When InB5N3Sb3 [C2] is calculated with PBE+D3(BJ), the density is 4.276 g/cm^3, the mean nearest-neighbor separation is 1.726 Å, the length of lattice vector a is 8.916 Å, the unit-cell parameter b is 5.117 Å, the length of lattice vector c is 9.916 Å and the lattice angle β of the conventional cell is 98.42 degrees.

When HfCaH6 [R-3m] is calculated with DFT (PBE), the density is 6.107 g/cm^3, the mean nearest-neighbor separation is 1.995 Å, the length of lattice vector a is 3.462 Å, the length of lattice vector c is 17.65 Å and the ⟨d⟩ from the Ca site to its 14 NNs is 2.393 Å.

We ran DFT (r2SCAN) on ZrMgO3 [P4mm] and found that its density is 3.832 g/cm^3, its mean nearest-neighbor separation is 2.008 Å, its length of lattice vector a is 3.922 Å, its length of lattice vector c is 4.606 Å and its ⟨d⟩ from the Zr site to its 5 NNs is 2.033 Å.

We ran DFT (PBE) on AlNiLa [P-62m] and found that its density is 6.130 g/cm^3, its mean nearest-neighbor separation is 2.787 Å, its length of lattice vector a is 7.134 Å, its length of lattice vector c is 4.141 Å and its ⟨d⟩ from the La site to its 11 NNs is 3.159 Å.

We ran DFT (PBE) on CrRe2 [P-3m1] and found that its density is 16.67 g/cm^3, its mean nearest-neighbor separation is 2.656 Å, its length of lattice vector a is 2.726 Å, its length of lattice vector c is 6.569 Å and its ⟨d⟩ from the Re site to its 12 NNs is 2.722 Å.

We ran DFT (r2SCAN) on Al7As3Sb4 [Cm] and found that its density is 4.035 g/cm^3, its mean nearest-neighbor separation is 2.533 Å, its length of lattice vector a is 18.32 Å, its unit-cell parameter b is 4.218 Å, its length of lattice vector c is 10.33 Å and its lattice angle β of the conventional cell is 111.8 degrees.

When Sc2BGe2 [I4/mmm] is calculated with DFT (PBE), the density is 4.280 g/cm^3, the mean nearest-neighbor separation is 2.253 Å, the length of lattice vector a is 3.867 Å and the length of lattice vector c is 12.76 Å.

In experiments on LiI (Fm-3m), the density is 4.06 g/cm³ (298 K). In experiments on LiI (P63mc), a = 4.514, c = 7.311 Å (film, X-ray diffraction). When LiI [P63mc] is calculated with DFT (PBEsol), the density is 3.495 g/cm^3, the mean nearest-neighbor separation is 2.743 Å, the length of lattice vector a is 4.496 Å, the length of lattice vector c is 7.266 Å and the ⟨d⟩ from the Li site to its 4 NNs is 2.744 Å.

We ran DFT (PBEsol) on TaSn2ScO6 [Pmm2] and found that its density is 6.837 g/cm^3, its mean nearest-neighbor separation is 2.025 Å, its length of lattice vector a is 3.985 Å, its unit-cell parameter b is 5.787 Å, its length of lattice vector c is 5.891 Å and its d_avg (Sn site to first-shell neighbours) is 2.427 Å.

We ran DFT (PBEsol) on CsSbNb2O7 [P4/mmm] and found that its density is 5.476 g/cm^3, its mean nearest-neighbor separation is 2.097 Å, its length of lattice vector a is 3.861 Å, its length of lattice vector c is 11.24 Å and its ⟨d⟩ from the Sb site to its 12 NNs is 2.668 Å.

We ran PBE+D3(BJ) on TaMoW2S8 [P-6m2] and found that its density is 7.045 g/cm^3, its mean nearest-neighbor separation is 2.420 Å, its length of lattice vector a is 3.190 Å, its length of lattice vector c is 24.09 Å and its ⟨d⟩ from the Ta site to its 6 NNs is 2.444 Å.

When MgB2HfO6 [R-3] is calculated with DFT (PBEsol), the density is 5.468 g/cm^3, the mean nearest-neighbor separation is 1.527 Å, the length of lattice vector a is 4.741 Å, the length of lattice vector c is 14.99 Å and the ⟨d⟩ from the Hf site to its 6 NNs is 2.081 Å.

We ran DFT (PBEsol) on Al4N2PAs [Pm] and found that its density is 3.256 g/cm^3, its mean nearest-neighbor separation is 2.035 Å, its length of lattice vector a is 5.853 Å, its unit-cell parameter b is 3.477 Å, its length of lattice vector c is 6.061 Å and its lattice angle β of the conventional cell is 90.03 degrees.

When ordered AlP0.75Sb0.25 [Amm2] is calculated with DFT (PBE), the density is 2.914 g/cm^3, the mean nearest-neighbor separation is 2.423 Å, the length of lattice vector a is 4.016 Å, the unit-cell parameter b is 8.049 Å, the length of lattice vector c is 11.38 Å and the ⟨d⟩ from the Sb site to its 4 NNs is 2.591 Å.

We ran DFT (PBE) on MoSnO4F2 [Pmmm] and found that its density is 4.212 g/cm^3, its mean nearest-neighbor separation is 1.918 Å, its length of lattice vector a is 3.842 Å, its unit-cell parameter b is 4.141 Å, its length of lattice vector c is 7.846 Å and its ⟨d⟩ from the Sn site to its 6 NNs is 2.034 Å.

We ran PBE+D3(BJ) on NbSSe [P-3m1] (P-3m1 configuration, 10% heteroatomic pairs) and found that its density is 5.683 g/cm^3 and its mean nearest-neighbor separation is 2.503 Å.

We ran DFT (PBEsol) on BaSrZr2O6 [R3m] and found that its density is 5.811 g/cm^3, its mean nearest-neighbor separation is 2.202 Å, its length of lattice vector a is 5.873 Å, its length of lattice vector c is 14.45 Å and its ⟨d⟩ from the Zr site to its 6 NNs is 2.081 Å.

We ran PBE+D3(BJ) on Al4TeSe2S [P3m1] and found that its density is 3.513 g/cm^3, its mean nearest-neighbor separation is 2.472 Å, its length of lattice vector a is 3.771 Å, its length of lattice vector c is 16.34 Å and its ⟨d⟩ from the Al site to its 4 NNs is 2.498 Å.

When Ga2In2P3As [Cm] is calculated with DFT (PBEsol), the density is 4.793 g/cm^3, the mean nearest-neighbor separation is 2.417 Å, the length of lattice vector a is 13.39 Å, the unit-cell parameter b is 4.020 Å, the length of lattice vector c is 7.013 Å and the lattice angle β of the conventional cell is 99.89 degrees.

We ran DFT (PBE) on W2GeSiO8 [Cmm2] and found that its density is 8.130 g/cm^3, its mean nearest-neighbor separation is 1.869 Å, its length of lattice vector a is 6.270 Å, its unit-cell parameter b is 6.289 Å, its length of lattice vector c is 6.178 Å and its ⟨d⟩ from the W site to its 6 NNs is 2.028 Å.

Measurements on SiC (F-43m) find a density of 3.22 g/cm³ (β, X-ray density) and a = 4.35 Å (fcc). When 3C-SiC [F-43m] is calculated with DFT (PBEsol), the density is 3.215 g/cm^3, the mean nearest-neighbor separation is 1.888 Å, the length of lattice vector a is 4.359 Å and the shortest Si–X distance (X any atom) is 1.888 Å.

When VMoTi2Si4 [Pmm2] is calculated with DFT (PBE), the density is 5.076 g/cm^3, the mean nearest-neighbor separation is 2.579 Å, the length of lattice vector a is 2.934 Å, the unit-cell parameter b is 8.026 Å, the length of lattice vector c is 4.931 Å and the ⟨d⟩ from the Mo site to its 12 NNs is 2.730 Å.

When Pb4SnTe5 [I4/mmm] is calculated with DFT (PBEsol), the density is 7.978 g/cm^3, the mean nearest-neighbor separation is 3.189 Å, the length of lattice vector a is 4.537 Å, the length of lattice vector c is 32.07 Å and the ⟨d⟩ from the Te site to its 6 NNs is 3.208 Å.

We ran DFT (PBE) on Na2ZnTaO4 [P-6m2] and found that its density is 5.130 g/cm^3, its mean nearest-neighbor separation is 2.041 Å, its length of lattice vector a is 3.545 Å, its length of lattice vector c is 10.60 Å and its ⟨d⟩ from the Ta site to its 2 NNs is 1.915 Å.

We ran DFT (r2SCAN) on NbTaYLaO8 [P2] and found that its density is 6.684 g/cm^3, its mean nearest-neighbor separation is 1.988 Å, its length of lattice vector a is 5.207 Å, its unit-cell parameter b is 5.594 Å, its length of lattice vector c is 5.402 Å and its lattice angle β of the conventional cell is 96.28 degrees.

When Cd2Hf [Fd-3m] is calculated with DFT (PBEsol), the density is 11.06 g/cm^3, the mean nearest-neighbor separation is 2.936 Å, the length of lattice vector a is 7.853 Å and the ⟨d⟩ from the Cd site to its 6 NNs is 2.776 Å.

When SnSi3O8 [C2/m] is calculated with DFT-LDA, the density is 5.281 g/cm^3, the mean nearest-neighbor separation is 1.798 Å, the length of lattice vector a is 8.508 Å, the unit-cell parameter b is 5.657 Å, the length of lattice vector c is 4.326 Å and the lattice angle β of the conventional cell is 91.58 degrees.

When ordered Al0.25In0.75N [Pmm2] is calculated with PBE+D3(BJ), the density is 6.243 g/cm^3, the mean nearest-neighbor separation is 1.988 Å, the length of lattice vector a is 3.480 Å, the unit-cell parameter b is 5.287 Å, the length of lattice vector c is 6.179 Å and the ⟨d⟩ from the In site to its 3 NNs is 2.077 Å.

When AlTlPAs [R3m] is calculated with DFT (PBEsol), the density is 5.629 g/cm^3, the mean nearest-neighbor separation is 2.443 Å, the length of lattice vector a is 4.136 Å, the length of lattice vector c is 20.15 Å and the ⟨d⟩ from the Tl site to its 4 NNs is 2.596 Å.

When Pb4P2S5Te2 [R-3m] is calculated with r²SCAN+rVV10, the density is 6.636 g/cm^3, the mean nearest-neighbor separation is 2.837 Å, the length of lattice vector a is 4.014 Å, the length of lattice vector c is 70.27 Å and the ⟨d⟩ from the P site to its 6 NNs is 2.737 Å.

We ran r²SCAN+rVV10 on CuSnO2 [P4mm] and found that its density is 5.628 g/cm^3, its mean nearest-neighbor separation is 2.004 Å, its length of lattice vector a is 3.788 Å, its length of lattice vector c is 4.407 Å and its ⟨d⟩ from the Cu site to its 4 NNs is 1.928 Å.

Measurements on PtFe (tetraferroplatinum, P4/mmm) find a density of 15.07 g/cm³. We ran DFT (PBEsol) on PtFe [R-3m] and found that its density is 15.42 g/cm^3, its mean nearest-neighbor separation is 2.660 Å, its length of lattice vector a is 2.687 Å, its length of lattice vector c is 12.96 Å and its shortest Pt–X distance (X any atom) is 2.660 Å.